* Cu3SbS3 [P2_12_12_1, no. 19]: DFT (r2SCAN) V/N 19.1 Å^3/atom [experiment: Cu3SbS3 (I-43m): volume 19.51 Å³/atom (diffraction)]
* Hf2CN [R-3m, no. 166]: DFT (r2SCAN) V/N 12.0 Å^3/atom
* CeTh3O8 [R-3m, no. 166]: r2SCAN+rVV10 V/N 14.2 Å^3/atom
* Sc3Co3Al [Cmcm, no. 63]: DFT (r2SCAN) V/N 16.1 Å^3/atom
* Sr2GeS4 [P2_1/m, no. 11]: DFT (r2SCAN) V/N 25.4 Å^3/atom
* perovskite CaZrS3 [Pnma, no. 62]: r2SCAN+rVV10 V/N 22.0 Å^3/atom
* LuBiO3 [R3c, no. 161]: r2SCANh V/N 15.3 Å^3/atom
* PaZr [P4/mmm, no. 123]: DFT (r2SCAN) V/N 24.2 Å^3/atom
* BiRuO5 [P1, no. 1]: r2SCAN+rVV10 V/N 15.8 Å^3/atom
* Y6Ir5 [Immm, no. 71]: r2SCAN+rVV10 V/N 21.3 Å^3/atom
* HfTi2 [P6/mmm, no. 191]: DFT (r2SCAN) V/N 19.1 Å^3/atom
* zinc-blende CoO [F-43m]: DFT (r2SCAN) V/N 11.4 Å^3/atom [experiment: CoO (Fm-3m): volume 9.68 Å³/atom (diffraction)]
* YNiAl2 [Cmcm]: DFT (r2SCAN) V/N 17.7 Å^3/atom
* GdMoO5 [P21/c]: DFT (r2SCAN) V/N 14.9 Å^3/atom
* ScInS3 [Cmc2_1, no. 36]: HSE06+D3 V/N 22.3 Å^3/atom
* ScTaC [Pmmn]: DFT (r2SCAN) V/N 15.4 Å^3/atom
* AgCuHgSnTe4 [I-4]: hybrid DFT (HSE06) V/N 32.1 Å^3/atom
* Hf7B6CN2 [Cmmm]: DFT (r2SCAN) V/N 11.4 Å^3/atom
* Ba2GeAs2 [P2_1/c, no. 14]: DFT (r2SCAN) V/N 31.9 Å^3/atom
* Mg2Al2Se4S [P3m1]: rev-vdW-DF2 V/N 22.8 Å^3/atom
* RaGa4O7 [Pnma, no. 62]: DFT (r2SCAN) V/N 14.4 Å^3/atom
* Hf2SiAs3 [P-4m2, no. 115]: DFT (r2SCAN) V/N 18.1 Å^3/atom
* Ba11Mg8Bi14 [C2/m, no. 12]: DFT (r2SCAN) V/N 36.8 Å^3/atom
* Sm3Hg8 [R-3m, no. 166]: r2SCAN+rVV10 V/N 23.7 Å^3/atom